At the MACE-MPA-0+D3(BJ) (machine-learned potential) level, ordered Hf₀.₅Zr₀.₅O₂ (space group #115) (uniaxial [001] strain of -1%) shows a volume of 11 Å³/atom.
As measured, Bi (R-3m) has a C44 of 11.5 GPa (at 290 K, by ultrasonic pulse echo overlap, on a single crystal). According to MACE-MPA-0 (machine-learned potential), rhombohedral bismuth (space group #166) has an elastic constant C44 of 7.26 GPa.
According to PBEsol, VSi₃ (space group #223) has a density of 4.273 g/cm³, a mean distance to the nearest neighbour of 2.429 Å, a lattice constant a of 4.719 Å and a mean distance from the Si site to its 14 nearest neighbours of 2.742 Å.
According to PBEsol+D3, SnSi6C7 (space group R3m) (-0.75% uniaxial strain along [0001]) has a mean electron effective mass of 0.40 m_e.